Simulation summary

Mo4SSe3Te4 [P3m1, No. 156], -0.8% biaxial strain in the (0001) plane; PET-OMat-S+D3(BJ) (machine-learned potential); V/N: 21.3 Å^3/atom
K3TaO8 [I-42m, No. 121]; PBEsol; V/N: 15.0 Å^3/atom
PdCoO2 delafossite; PBE; V/N: 10.6 Å^3/atom
TiCoAl2 [R-3m, No. 166]; PET-OMat-S (machine-learned potential); V/N: 14.5 Å^3/atom
KAgTa2O6 [R32, No. 155]; PBE (remark: doubtful); V/N: 12.7 Å^3/atom
ZrPt3Se8 [P2/m, No. 10], +0.8% biaxial strain in the (001) plane; vdW-DF (remark: doubtful: it relaxed to a cell whose proportions differ from the given one's by over 8%); V/N: 26.3 Å^3/atom
rutile SnO2 [P42/mnm], -3% uniaxial strain along [001]; LDA; V/N: 11.6 Å^3/atom; vs measured: unstrained SnO2 (P42/mnm): volume = 11.91 Å³/atom (diffraction)
Cu2In3 [C2/m, No. 12], at 2.5 GPa; PBEsol; V/N: 18.3 Å^3/atom
PdNi7Ge7Si [Pm, No. 6], +1.6% biaxial strain in the (001) plane; PBE; V/N: 14.1 Å^3/atom
LaAgZnAs2 [P3m1, No. 156]; MACE-MPA-0 (machine-learned potential); V/N: 23.0 Å^3/atom
SiO2 [I4_1/amd, No. 141], -2.4% uniaxial strain along [100]; PBE; V/N: 8.7 Å^3/atom; vs measured: unstrained SiO2 (P3221): volume = 13.03 Å³/atom (diffraction)
CuIn [R-3m], at 20 GPa; r2SCAN; V/N: 15.1 Å^3/atom